Computed values

ZnGeN2 (I-42d); DFT (PBEsol); volume 11.3 Å³ per atom; vs measured: ZnGeN2 (Pna21): volume = 11.40 Å³/atom (diffraction)